Calculated properties

Compound; Symmetry; System; Method; Remark; Result; expt.
Ni2PCl; P-4m2; -; MACE-MPA-0 (machine-learned potential); -; V/N 16.6 Å^3/atom; -
AuBiTe2; P3m1; -; MACE-MPA-0 (machine-learned potential); without LO-TO splitting; highest phonon wavenumber at q = 0 (without LO–TO splitting) 128 cm-1; -
Al2SeS; P-6m2; +3% biaxial strain in the (0001) plane; PBEsol+D3(BJ); -; electron effective mass 0.64 m_0; -
InAlS3; P63/mmc; -; GGA-PBEsol; -; K0 85 GPa; -
4H-silicon carbide; -; (0001) in-plane biaxial strain of +0.5%; GGA-PBEsol; -; "strain energy 0.932 meV per atom; average of the two in-plane principal stresses (tension taken as positive) 2.928 GPa"; -
FeCo3; Pmm2; (001) in-plane biaxial strain of -1%; GGA-PBEsol; -; V/N 10.5 Å^3/atom; -
AgCo; R-3m; -; GGA-PBEsol; -; ΔHf 0.45 eV atom⁻¹; -
SnPb2S3; I4/mmm; uniaxially strained by -1.5% along [001]; GGA-PBE; -; V/N 26.2 Å^3/atom; -
NaCl-type lutetium bismuthide; -; uniaxially strained by +0.8% along [111]; MACE-MPA-0 (machine-learned potential); -; V/N 30.0 Å^3/atom; -
C5Si9; R3m; -; GGA-PBE; -; density of electronic states g(E) within roughly 0.4 eV on either side of the Fermi level 0.225 states/eV per atom; -
Ag5CuGaSn; Pmm2; at 7.5 GPa; revPBE; -; V/N 17.0 Å^3/atom; -
wurtzite ZnS; P63mc; started as wurtzite; PET-OMat-S (machine-learned potential); -; V/N 20.2 Å^3/atom; volume 19.81 Å³/atom (diffraction)
ordered ZnS0.5Se0.5; R3m; -; GGA-PBEsol; -; V/N 20.7 Å^3/atom; -
CsMgBr3 (cesium magnesium tribromide); P63/mmc; same cell size and shape as CsCdBr3; LAK; -; theoretical energy gap 4.78 eV; -
K2AgTlF6; Fm-3m; -; GGA-PBEsol; -; lowest optical phonon frequency at Γ (imaginary shown as negative) -95.61 cm-1; -
HfSiO4; I-4m2; +1.5% biaxial strain in the (001) plane; HSE06@PBE; -; theoretical energy gap 5.96 eV; unstrained HfSiO4 (amorphous): band gap 6.0 eV